Calculated properties

Task: estimate the r²SCAN result for Ga$_5$PAsSb$_3$ (space group R3m) (+1.6% biaxial strain in the (10-10) plane).
Answer: volume 26.4 Å3/atom

Q: What does PBEsol give for Mo$_5$W$_2$Al (space group I4/mmm)?
A: The volume is 15.3 Å3/atom.

Task: estimate the MS0 result for GaIn$_3$As$_4$ (space group Pmm2).
Answer: volume 27.1 Å3/atom

Q: What does HSE06 give for RuMn$_4$Ta (space group F$\bar{4}$3m) (-1% biaxial strain in the (111) plane)?
A: The volume is 11.9 Å3/atom.

Task: estimate the PET-MAD-S 1.6 (machine-learned potential) result for AlPd$_2$Pt (space group P4/mmm).
Answer: volume 14.6 Å3/atom

Task: estimate the PET-OMAD-S (machine-learned potential) result for ZnMgO$_2$ (space group P$\bar{4}$m2).
Answer: volume 11.9 Å3/atom

Q: What does optPBE-vdW give for MoHfTiSi$_6$ (space group P2)?
A: The volume is 14.9 Å3/atom.

Task: estimate the r²SCAN result for zincblende boron monophosphide (space group F$\bar{4}$3m) (-1.6% uniaxial strain along [001]).
Answer: volume 11.5 Å3/atom
Experimentally, unstrained BP (F-43m) has a volume of 11.77 Å³/atom (diffraction).

Q: What does LDA give for Ti$_3$Si$_5$ (space group P$\bar{6}$2m)?
A: The volume is 13.8 Å3/atom.

Q: What does r²SCAN give for Al2NP (space group P3m1)?
A: The volume is 15.0 Å3/atom.

Q: What does MACE-MPA-0 (machine-learned potential) give for Sc$_3$Sb$_2$ (space group R$\bar{3}$m)?
A: The volume is 26.1 Å3/atom.

Q: What does r²SCAN give for Pd5CdAs (space group P4/mmm)?
A: The volume is 16.1 Å3/atom.

Q: What does rev-vdW-DF2 give for NbTlOBr$_4$ (space group C2) (at 1 GPa)?
A: The volume is 26.3 Å3/atom.

Task: estimate the PBEsol+D3(BJ) result for AlGa$_2$N$_3$ (space group I$\bar{4}$m2) (-0.75% biaxial strain in the (110) plane).
Answer: volume 10.9 Å3/atom

Task: estimate the r²SCAN result for Y$_4$Se$_5$S (space group P$\bar{1}$).
Answer: volume 28.2 Å3/atom

Q: What does MACE-MPA-0 (machine-learned potential) give for Tl$_2$NaKCl$_4$ (space group P2/m)?
A: The volume is 31.7 Å3/atom.

Task: estimate the LDA result for CuPdYMg (space group F$\bar{4}$3m).
Answer: volume 17.5 Å3/atom

Q: What does optB88-vdW give for SrBa$_2$H$_3$O$_3$Br$_3$ (space group R3) (+1% uniaxial strain along [11-20])?
A: The volume is 21.6 Å3/atom.

Task: estimate the r²SCAN result for bcc elemental barium (-1.5% biaxial strain in the (001) plane).
Answer: volume 64.1 Å3/atom
When unstrained Ba (Im-3m) is measured, the volume is 62.50 Å³/atom (5 K, diffraction).

Q: What does TM give for yttrium orthoniobate (space group Cmc2$_1$)?
A: The volume is 13.0 Å3/atom.
When YNbO4 (C2/c) is measured, the volume is 12.36 Å³/atom (diffraction).

Q: What does rVV10 give for Ti2Co (space group I4/mcm)?
A: The volume is 15.0 Å3/atom.
Experimentally, Ti2Co (Fd-3m) has a volume of 12.70 Å³/atom (diffraction).

Task: estimate the r²SCAN result for AlCaNO (space group Pmc2$_1$).
Answer: volume 13.3 Å3/atom

Q: What does SOGGA11 give for PtCa$_3$O$_4$ (space group I4/mmm)?
A: The volume is 14.4 Å3/atom.

Q: What does vdW-DF2 give for InAlP2 (space group P-4m2) (+3% biaxial strain in the (001) plane)?
A: The volume is 25.5 Å3/atom.

Task: estimate the r2SCAN+D3(BJ)-ATM result for BiAuKRb (space group Ama2).
Answer: volume 36.5 Å3/atom

Task: estimate the HSE03 result for WZ aluminium arsenide (at 3 GPa).
Answer: volume 22.1 Å3/atom
Experimentally, AlAs (F-43m) at ambient pressure has a volume of 22.67 Å³/atom (diffraction).

Q: What does PBEsol give for BiInO$_3$ (space group R$\bar{3}$) (at 2 GPa)?
A: The volume is 14.0 Å3/atom.
When BiInO3 (Pna21) at ambient pressure is measured, the volume is 13.99 Å³/atom (diffraction).

Q: What does PET-OMat-S (machine-learned potential) give for Zn$_4$PdSr (space group P$\bar{6}$m2)?
A: The volume is 19.0 Å3/atom.

Task: estimate the MACE-MPA-0+D3(BJ) (machine-learned potential) result for Na$_3$TeO$_3$F$_3$ (space group R3) (at 3 GPa).
Answer: volume 13.0 Å3/atom

Q: What does HSE12s give for SnRuCa (space group P4/nmm)?
A: The volume is 23.8 Å3/atom.

Q: What does MACE-MPA-0 (machine-learned potential) give for magnesium aluminium oxide spinel (+1.2% uniaxial strain along [111])?
A: The volume is 9.8 Å3/atom.
When unstrained MgAl2O4 (Fd-3m) is measured, the volume is 9.45 Å³/atom (diffraction).

Q: What does vdW-DF give for AlGaPtRu (space group F$\bar{4}$3m)?
A: The volume is 14.9 Å3/atom.